First-principles data

formula & space group & case & theory & remark & highest zone-center phonon [cm⁻¹] & measured \\
\hline
Co$_3$V$_2$ & I4/mmm & - & DFT (PBEsol) & without LO-TO splitting & 305 & - \\
ZrSi2C3 & Imm2 & -3% uniaxial strain along [010] & r2SCAN meta-GGA & without LO-TO splitting & 797 & - \\
magnesium boron nitride & P4/mmm & (001)-plane biaxial strain: -3% & DFT (PBEsol) & without LO-TO splitting & 1767 & - \\
Rh$_2$BaGeAs & I4mm & (001)-plane biaxial strain: +1.5% & HSE06 hybrid DFT & without LO-TO splitting & 256 & - \\
CdSnS3 & Pnma & - & PET-OMAD-S (machine-learned potential) & without LO-TO splitting & 344 & - \\
Sr$_5$BaSSe$_3$Te$_2$ & Cm & uniaxial ε_[100] = -2.4%, ε$_⊥$ = 0 & SevenNet-0 (machine-learned potential) & without LO-TO splitting & 183 & - \\
In$_3$AuP$_2$Te$_2$ & P$\bar{4}$m2 & - & PET-MAD-S 1.6 (machine-learned potential) & without LO-TO splitting & 301 & - \\
Hf6CNO & P312 & -4.5% uniaxial strain along [1-100] & PET-OMAD-S (machine-learned potential) & without LO-TO splitting & 630 & - \\
NiSrSi & P4/nmm & (001)-plane biaxial strain: -1% & HSE06 hybrid DFT & without LO-TO splitting & 359 & - \\
C5As4 & R3c & - & rVV10 & without LO-TO splitting & 1322 & - \\
Na$_2$Se$_5$ & C2/m & in the unit cell of Na$_2$Te$_5$ & SevenNet-l3i5 (machine-learned potential) & without LO-TO splitting & 261 & - \\
Ru$_2$YCaSi$_2$ & P4mm & - & DFT (PBEsol) & without LO-TO splitting & 361 & - \\
GaB$_2$P$_2$Sb & P3m1 & - & BEEF-vdW & without LO-TO splitting & 701 & - \\
As$_2$Ga$_2$AlSb$_5$ & R3m & - & DFT (PBEsol) & without LO-TO splitting & 318 & - \\
BaMg3Te4 & P63/mmc & - & r2SCAN meta-GGA & without LO-TO splitting & 261 & - \\
CaGeIn$_4$O$_8$ & R3m & - & r2SCAN meta-GGA & without LO-TO splitting & 663 & - \\
FeAsTe & P21/c & -1% uniaxial strain along [010] & PET-OMat-S (machine-learned potential) & without LO-TO splitting & 318 & - \\
ZrMg$_6$O$_8$ & Fm$\bar{3}$m & - & MACE-MPA-0 (machine-learned potential) & without LO-TO splitting & 652 & - \\
ScTiPd4Al2 & P4/mmm & - & HSE06 hybrid DFT & without LO-TO splitting & 297 & - \\
Ag2B2SeTe3 & C2 & +3% biaxial strain in the (001) plane & r2SCAN meta-GGA & without LO-TO splitting & 524 & - \\
Pb$_5$S$_4$Se & R3m & - & MACE-MPA-0 (machine-learned potential) & without LO-TO splitting & 240 & - \\
Ni$_2$Nb & Immm & - & SOGGA & without LO-TO splitting & 249 & - \\
In$_2$CuAuTe$_4$ & I$\bar{4}$2m & in the unit cell of AgCuIn$_2$Te$_4$ & PET-OMat-S (machine-learned potential) & without LO-TO splitting & 160 & - \\
LaIn2NC2 & P-3m1 & - & r2SCAN meta-GGA & without LO-TO splitting & 469 & - \\
PtCoW & Imm2 & +1% axial strain in the [010] direction & r2SCAN meta-GGA & without LO-TO splitting & 232 & - \\
ZnGa2SiAs4 & I-42m & -2% biaxial strain in the (100) plane & DFT (PBEsol) & without LO-TO splitting & 391 & - \\
famatinite Cu$_3$SbS$_4$ & - & - & optB88-vdW & without LO-TO splitting & 288 & Cu3SbS4 (I-42m): highest zone-centre phonon 344 cm⁻¹ (film, Raman) \\
InPd & Pm$\bar{3}$m & - & r2SCAN meta-GGA & without LO-TO splitting & 140 & - \\
SnCdK$_2$S$_4$ & I$\bar{4}$2m & (110)-plane biaxial strain: +0.5% & DFT (PBEsol) & without LO-TO splitting & 345 & - \\
boron nitride & P$\bar{6}$m2 & uniaxial ε_[0001] = +1.5%, ε$_⊥$ = 0 & r2SCAN+rVV10 & without LO-TO splitting & 1375 & unstrained BN (hexagonal layered (h-BN), P63/mmc): highest zone-centre phonon 1365 cm⁻¹ (powder, Raman spectroscopy) \\
Cu$_3$K$_3$P$_2$ & R$\bar{3}$m & under 1 GPa & r2SCAN meta-GGA & without LO-TO splitting & 379 & - \\
V2TaSn & Cmcm & -1.5% biaxial strain in the (001) plane & r2SCAN meta-GGA & without LO-TO splitting & 305 & - \\